First-principles data

| Compound | Space group | Case | Functional | Remark | Result | experiment |
|---|---|---|---|---|---|---|
| Heusler InAg2Sc | - | Zn_Ag, 1 in 16 | r²SCAN | - | density of electronic states g(E) within roughly 0.4 eV on either side of the Fermi level 0.347 states/eV per atom | - |
| WNb2B6 | R-3m, #166 | - | TPSS | - | density of electronic states g(E) within roughly 0.4 eV on either side of the Fermi level 0.379 states/eV per atom | - |
| full-Heusler AlFeCo2 | - | - | r2SCAN+SOC | - | density of electronic states g(E) within roughly 0.4 eV on either side of the Fermi level 0.356 states/eV per atom; largest atomic spin magnetic moment 2.904 μB; largest orbital moment magnitude on any atom 0.039 μB | CoFe0.5Al0.5 (Pm-3m): ordered moment 2.68 μB (film, 10 nm, for Fe, 300 K, XMCD sum rules) |
| MoPd6Al | P4/mmm | - | r²SCAN | - | density of electronic states g(E) within roughly 0.4 eV on either side of the Fermi level 0.532 states/eV per atom; spin polarization near E_F 40.73 %; largest atomic spin magnetic moment 1.062 μB | - |
| Ga2V6C | I4/mmm, #139 | Va_V⁰ (14-fold site), 36-atom cell | PBEsol | doubtful: the average over energy may be far from the value at the Fermi level itself, and can even change the other way | density of electronic states g(E) within roughly 0.4 eV on either side of the Fermi level 0.803 states/eV per atom | - |
| Fe25Al2 | R-3m, #166 | far pair | LDA | - | density of electronic states g(E) within roughly 0.4 eV on either side of the Fermi level 1.607 states/eV per atom; spin polarization near E_F -14.48 %; total spin magnetic moment of the cell 56.68 μB; largest atomic spin magnetic moment 2.289 μB | - |
| UNi2As2 | Cmme | Al substituting for Ni (5-fold site), 1 in 12 | PBEsol | - | density of electronic states g(E) within roughly 0.4 eV on either side of the Fermi level 1.449 states/eV per atom; spin polarization near E_F 68.25 %; total spin magnetic moment of the cell 13.41 μB; largest atomic spin magnetic moment 2.197 μB | - |
| Ti2WMoC3 | P1 | Ta substituting for Mo, 1 in 4 | r²SCAN | - | density of electronic states g(E) within roughly 0.4 eV on either side of the Fermi level 0.350 states/eV per atom | - |
| AlRu2Nb | Fm-3m, #225 | Sb_Ru, 25% Sb | vdW-DF | - | density of electronic states g(E) within roughly 0.4 eV on either side of the Fermi level 0.491 states/eV per atom | - |
| Cu2YSb2S2O4 | I4/mmm, #139 | - | MS0 | - | density of electronic states g(E) within roughly 0.4 eV on either side of the Fermi level 0.284 states/eV per atom | - |
| Cr8WNb3 | P3m1, #156 | substitutional vanadium on the Nb site (next to 12 Cr, 3 Nb and 1 W), 1 in 9 | r2SCAN+rVV10 | - | density of electronic states g(E) within roughly 0.4 eV on either side of the Fermi level 1.120 states/eV per atom | - |
| InY3O | P63/mmc, #194 | - | LDA | - | density of electronic states g(E) within roughly 0.4 eV on either side of the Fermi level 0.843 states/eV per atom | - |
| InPdTi2 | P4/mmm, #123 | Ni_Pd, 1 in 8 | PBEsol | - | density of electronic states g(E) within roughly 0.4 eV on either side of the Fermi level 1.160 states/eV per atom | - |
| AuPdBaGe2 | Cmme, #67 | Sr_Ba, 1 in 6 | HSE06 | - | density of electronic states g(E) within roughly 0.4 eV on either side of the Fermi level 0.399 states/eV per atom | - |
| InAu2Hf2 | P42/mnm, #136 | - | PBEsol | - | density of electronic states g(E) within roughly 0.4 eV on either side of the Fermi level 0.557 states/eV per atom; Hill-averaged shear modulus G_H 63.73 GPa; E_VRH 167.2 GPa; elastic stiffness constant C11 208.8 GPa; elastic stiffness constant C12 107.9 GPa; elastic stiffness constant C13 115.3 GPa | - |
| NiRuCaSi2 | I-4m2, #119 | Na_Ca, 1 in 5 | r2SCAN+SOC | - | density of electronic states g(E) within roughly 0.4 eV on either side of the Fermi level 0.395 states/eV per atom | - |
| Hf2Si | I4/mcm, #140 | Pb_Hf, 1 in 16 | PBEsol | - | density of electronic states g(E) within roughly 0.4 eV on either side of the Fermi level 0.487 states/eV per atom | - |
| Ga2PdY3Mg3 | P31m, #157 | Ca_Y, 1 in 9 | r2SCAN+D3(BJ)-ATM | - | density of electronic states g(E) within roughly 0.4 eV on either side of the Fermi level 0.688 states/eV per atom | - |
| HfTiSe3Te | P21/m | - | optB88-vdW | doubtful: the average over energy may be far from the value at the Fermi level itself, and can even change the other way | density of electronic states g(E) within roughly 0.4 eV on either side of the Fermi level 0.398 states/eV per atom | - |
| NiY2N2 | I4/mmm, #139 | - | TM | - | density of electronic states g(E) within roughly 0.4 eV on either side of the Fermi level 0.325 states/eV per atom | - |
| Pd2CaO4 | I41/a, #88 | - | MS2 | - | density of electronic states g(E) within roughly 0.4 eV on either side of the Fermi level 0.684 states/eV per atom | - |
| TiNi6Ge | P4/mmm | - | r2SCAN+rVV10 | - | density of electronic states g(E) within roughly 0.4 eV on either side of the Fermi level 0.588 states/eV per atom | - |
| GeCr2VSe6 | R3, #146 | Bi_Ge, 1 in 4 | HSE06 | - | density of electronic states g(E) within roughly 0.4 eV on either side of the Fermi level 0.127 states/eV per atom; spin polarization near E_F 39.30 %; total spin magnetic moment of the cell 29.16 μB; largest atomic spin magnetic moment 3.179 μB | - |
| NbIr3 | Pm-3m | V substituting for Ir, 1 in 24 | HSEsol | - | density of electronic states g(E) within roughly 0.4 eV on either side of the Fermi level 0.263 states/eV per atom | - |